trigonal ZnCd5Te6 (space group P31m, No. 157), +1% isotropic strain within the (0001) plane
functional: WC
calculated energy band gap: 0.8 eV

WMoS2Se2 (space group P-6m2), -1.5% biaxial strain in the (0001) plane
functional: GW (G0W0 from PBE)
remark: doubtful
calculated energy band gap: 1.3 eV
experiment: WMoS2Se2 (alloy, P63/mmc): optical gap 1.74 eV (nanostructure, UV-Vis absorbance)